## Mo2As3 (space group P21/m), (100) facet, 12.0 Å thick
DFT-HSE06 results
calculated band gap: 0.00 eV

## ZnO (space group I4/m), (110) facet, 17.4 Å thick
DFT-HSE06 results
electron affinity: 3.81 eV
lab value: ZnO (wurtzite, P63mc): electron affinity = 4.35 eV

## L12 MgPt3
SCAN+rVV10 results
remark: doubtful: it includes the strain energy of another functional's geometry
energy of formation: -0.71 eV/atom
lab value: formation enthalpy = -178 kJ/mol (powder, 298 K, solution calorimetry in tin)

## Co8Al3Si5 (space group P1)
DFT-PBEsol results
energy of formation: -0.65 eV/atom

## Si3C (space group R3), neutral Si on the C site (SiC) (site 3 of 3), supercell size: 48 atoms
DFT-HSE06 results
calculated widest gap near the Fermi level: 1.005 eV
calculated gap between filled and empty levels: 1.005 eV

## SrCa3Ge2S8 (space group C2)
DFT (LDA) results
mean electron mass: 0.59 m_e

## SrB2C2 (space group P4/mbm), (100) facet, 10.8 Å thick
DFT-HSE06 results
remark: doubtful: it includes the strain energy of another functional's geometry
surface energy: 1.94 J/m2

## CsMgInAs2 (space group C2/m), neutral missing Cs atom (VCs), supercell size: 30 atoms
DFT-HSE06 results
calculated widest gap near the Fermi level: 1.373 eV
calculated gap between filled and empty levels: 0.000 eV

## Mo2ReSnS8 (space group Cm), Sb dopant on a Mo site (SbMo), 1 out of 4
DFT-r2SCAN results
density of states within about 0.4 eV of the Fermi level: 0.213 states/eV per atom

## ScInZnSe3 (space group Cmcm), (110) facet, 3.7 Å thick
DFT-PBEsol results
electron affinity: 3.76 eV

## La2Cu2O5 (space group Pbam), Cd dopant on a Cu site (CdCu), 1 out of 8
DFT-r2SCAN results
lattice constant a: 5.598 Å
lattice constant b: 10.45 Å
lattice constant c: 3.895 Å
mean distance from the doped site to its 4 nearest neighbours: 2.158 Å
change in volume per atom: 2.341 %

## ordered TaW4.5Mo0.5 (space group P-3m1)
PET-MAD-S 1.6 (machine-learned potential) results
energy of formation: -0.05 eV/atom

## Mg4AlSn (space group P4/mmm)
DFT-PBEsol results
lowest optical phonon at the zone centre (negative if imaginary): 96.74 cm⁻¹

## ordered Ga0.75Al0.25As0.75Sb0.25 (space group R3m)
DFT-PBEsol results
remark: without LO-TO splitting
top optical phonon: 337 cm-1

## LiFeHf2O6 (space group R3)
DFT-PBEsol results
remark: doubtful
hole mass (harmonic mean over directions): 3.211 m_e

## TiNb3C2N2 (space group R3m), O dopant on a C site (OC) (next to 3 Nb and 3 Ti), 1 out of 8
r2SCAN+D3(BJ) results
substitution energy: -2.86 eV